DFT results

LuO₃Sc (P3m1, #156) was studied in DFT (PBE), where its volume equals 12 Å³/atom. O₆RuSr₂Zr (I4/m, #87) (at 3 gigapascals) was studied in SevenNet-0 (machine-learned potential), where its volume equals 13 Å³/atom. Within DFT (PBE), cubic sodium bismuthide is found to have a volume of 29 Å³/atom. Within DFT (LDA), ordered Cd₀.₅Zn₀.₅S (Cm, #8) ([001] axis strained uniaxially by -0.5%) is found to have a volume of 21 Å³/atom. Within rev-vdW-DF2, Ge₂PbSi (Pmm2, #25) is found to have a volume of 27 Å³/atom. ordered Ge₀.₂₅Si₀.₇₅ (P3m1, #156) was studied in DFT (r2SCAN), where its volume equals 21 Å³/atom. BiCa₂O₆Ti (Fm3̄m, #225) was studied in DFT (PBEsol), where its volume equals 13 Å³/atom. BiGe₂SbTe₅ (Cm, #8) (biaxially strained by -0.8% in the (001) plane) was studied in DFT (PBEsol), where its volume equals 30 Å³/atom. Within DFT (LDA), 1T-nickel ditelluride (P3̄m1, #164) is found to have a volume of 21 Å³/atom. In experiments on it, the volume is 22.94 Å³/atom (diffraction). Within PET-MAD-S 1.6 (machine-learned potential), AlB2-type yttrium diboride (biaxially strained by -1% in the (0001) plane) is found to have a volume of 12 Å³/atom. In the lab, unstrained YB2 (P6/mmm) shows a volume of 12.12 Å³/atom (diffraction). Co₄LuY (F4̄3m, #216) ([110] axis strained uniaxially by +2%) was studied in PET-OMat-S (machine-learned potential), where its volume equals 15 Å³/atom. aluminium tantalate (AlTaO₄) (I4₁/a, #88) was studied in DFT (PBEsol), where its volume equals 10 Å³/atom. In experiments on AlTaO4 (C2/m), the volume is 11.73 Å³/atom (diffraction). In₂LuN₃ (Immm, #71) was studied in DFT (PBE), where its volume equals 13 Å³/atom. Within PET-OMAD-S (machine-learned potential), wurtzite MgSe (P63mc) is found to have a volume of 26 Å³/atom. Within r2SCAN+D3(BJ)-ATM, pyrochlore Lu2Zr2O7 (Fd-3m) is found to have a volume of 13 Å³/atom. ordered ZnS₀.₆Se₀.₂Te₀.₂ (Imm2, #44) (biaxially strained by -1% in the (001) plane) was studied in Stillinger-Weber (force field), where its volume equals 22 Å³/atom. O₂PtS₂Sr₂ (Imm2, #44) (at 9 gigapascals) was studied in PET-OMat-S (machine-learned potential), where its volume equals 18 Å³/atom. Within MACE-MPA-0 (machine-learned potential), Co₂Ni (P4/nmm, #129) is found to have a volume of 11 Å³/atom. Within PET-MAD-S 1.6 (machine-learned potential), SnS2 (I-42d) (remark: doubtful: it relaxed to a cell whose proportions differ from the given one's by over 8%) is found to have a volume of 28 Å³/atom. Within PBE+D3(BJ), SSeSn (Cm, #8) ([010] axis strained uniaxially by +2%) is found to have a volume of 24 Å³/atom. Within DFT (PBE), ordered Ge₀.₈Sn₀.₂S₀.₆Te₀.₄ (I4mm, #107) is found to have a volume of 25 Å³/atom. InN₃Sc₂ (I4/mmm, #139) ([001] axis strained uniaxially by -1.5%) was studied in SevenNet-0 (machine-learned potential), where its volume equals 12 Å³/atom. Within DFT (PBE), Ni₃O₄ (Fd3̄m, #227) is found to have a volume of 10 Å³/atom. Within DFT (PBEsol), BaCd₂P₂ (P3̄m1, #164) is found to have a volume of 25 Å³/atom.